First-principles data

Crystal	Symmetry	System	Theory	Remark	Result	measured
hcp nickel	P6<sub>3</sub>/mmc	+3% uniaxial strain along [0001]	PBEsol+SOC	-	N(E) within ~0.2 eV of E<sub>F</sub> 1.932 states/eV per atom; largest on-site spin moment 0.619 Bohr magnetons; maximum absolute m<sub>orb</sub> over all atomic sites 0.046 Bohr magnetons	unstrained Ni (fcc, Fm-3m): ordered moment = 0.6 μB (for Ni, 0 K, neutron diffraction)
GaPd<sub>3</sub>	P6<sub>3</sub>/mmc	on the lattice of Pd3Al	HSE06	-	N(E) within ~0.2 eV of E<sub>F</sub> 0.313 states/eV per atom	-
Pt<sub>3</sub>IrW<sub>4</sub>	Fmm2	+1.6% uniaxial strain along [010], other dimensions held	BEEF-vdW	-	N(E) within ~0.2 eV of E<sub>F</sub> 0.597 states/eV per atom	-
2H-niobium(IV) selenide	-	-	GFN1-xTB (tight binding)	doubtful: a label or description may not fit the structure that was computed	N(E) within ~0.2 eV of E<sub>F</sub> 1.514 states/eV per atom	-
TiCsI<sub>3</sub>	P6<sub>3</sub>/mmc	-	r2SCAN	-	N(E) within ~0.2 eV of E<sub>F</sub> 0.739 states/eV per atom; spin polarization ratio near the Fermi energy 99.96 %; largest on-site spin moment 1.353 Bohr magnetons	-
Sn<sub>2</sub>Fe<sub>3</sub>	R-3m	+3% biaxial strain in the (0001) plane	PBEsol	-	N(E) within ~0.2 eV of E<sub>F</sub> 0.575 states/eV per atom; spin polarization ratio near the Fermi energy 11.27 %; largest on-site spin moment 2.100 Bohr magnetons; strain energy 22.05 meV atom⁻¹; ⟨σ<sub>∥</sub>⟩ (tension positive) 7.085 GPa	unstrained Sn2Fe3 (R-3m): ordered moment = 2.1 μB (single crystal, for Fe, 5 K, saturation magnetization per Fe)
NbRu2RhAl2	P4mm	-	r2SCAN	-	N(E) within ~0.2 eV of E<sub>F</sub> 0.450 states/eV per atom	-
CoIrLu<sub>2</sub>	P4/mmm	at 10 GPa	LAK	-	N(E) within ~0.2 eV of E<sub>F</sub> 0.317 states/eV per atom; ⟨v<sub>F</sub>⟩ 6.388 10⁵ m/s; spin polarization ratio near the Fermi energy 7.34 %; largest on-site spin moment 1.341 Bohr magnetons	-
Pb<sub>2</sub>IrCa	Cmcm	+2% biaxial strain in the (001) plane, other dimensions held	r2SCAN	-	N(E) within ~0.2 eV of E<sub>F</sub> 0.498 states/eV per atom; strain energy 8.802 meV atom⁻¹; ⟨σ<sub>∥</sub>⟩ (tension positive) 2.755 GPa	-
Au2GaSn2	Cmc21	+2.4% uniaxial strain along [010]	LDA	-	N(E) within ~0.2 eV of E<sub>F</sub> 0.258 states/eV per atom	-
SrCu2O3	Cmmm	+2.4% shear strain between [001] and [010]	MVS	-	N(E) within ~0.2 eV of E<sub>F</sub> 0.301 states/eV per atom	-
Nb<sub>4</sub>Ta<sub>2</sub>Ti	C2/m	-	PBEsol	-	N(E) within ~0.2 eV of E<sub>F</sub> 1.470 states/eV per atom	-
WCo4Rh4	Cm	+2% biaxial strain in the (100) plane	r2SCAN	-	N(E) within ~0.2 eV of E<sub>F</sub> 1.001 states/eV per atom; spin polarization ratio near the Fermi energy -44.61 %; largest on-site spin moment 1.978 Bohr magnetons	-
Pd3Ni2AgIn2	R3m	-	r2SCAN	-	N(E) within ~0.2 eV of E<sub>F</sub> 0.554 states/eV per atom	-
Au<sub>3</sub>SrBa	Amm2	-	PBEsol+D3(BJ)	-	N(E) within ~0.2 eV of E<sub>F</sub> 0.447 states/eV per atom	-
Ni<sub>3</sub>Ti	P6<sub>3</sub>/mmc	-	WC	-	N(E) within ~0.2 eV of E<sub>F</sub> 0.318 states/eV per atom	-
GaZn<sub>2</sub>Ni	P6<sub>3</sub>/mmc	-	revTPSS	-	N(E) within ~0.2 eV of E<sub>F</sub> 0.259 states/eV per atom	-
Co<sub>6</sub>RhRu<sub>3</sub>	P3m1	+4.5% uniaxial strain along [1-100], other dimensions held	r2SCAN	-	N(E) within ~0.2 eV of E<sub>F</sub> 1.024 states/eV per atom; spin polarization ratio near the Fermi energy -15.94 %; largest on-site spin moment 2.070 Bohr magnetons	-
MnPt2Ni4	C2/m	-	PBEsol	-	N(E) within ~0.2 eV of E<sub>F</sub> 1.418 states/eV per atom; spin polarization ratio near the Fermi energy -40.89 %; largest on-site spin moment 3.413 Bohr magnetons	-
Ca5Al4Sn	P4/mmm	-	LDA	-	N(E) within ~0.2 eV of E<sub>F</sub> 0.456 states/eV per atom	-
YGe	F-43m	-	vdW-DF3-opt1	-	N(E) within ~0.2 eV of E<sub>F</sub> 1.710 states/eV per atom; ⟨v<sub>F</sub>⟩ 2.045 10⁵ m/s; ΔE (vs. Cmcm phase) 1062 meV atom⁻¹	-
Cu<sub>8</sub>Mo	I4/mmm	-	PBEsol	-	N(E) within ~0.2 eV of E<sub>F</sub> 0.495 states/eV per atom	-
HfSi2	P6222	-	HSE06	-	N(E) within ~0.2 eV of E<sub>F</sub> 0.277 states/eV per atom	-
Mn<sub>5</sub>Ge	R32	-	HSE06	not the ground state	N(E) within ~0.2 eV of E<sub>F</sub> 0.508 states/eV per atom; spin polarization ratio near the Fermi energy -50.85 %; largest on-site spin moment 4.198 Bohr magnetons	-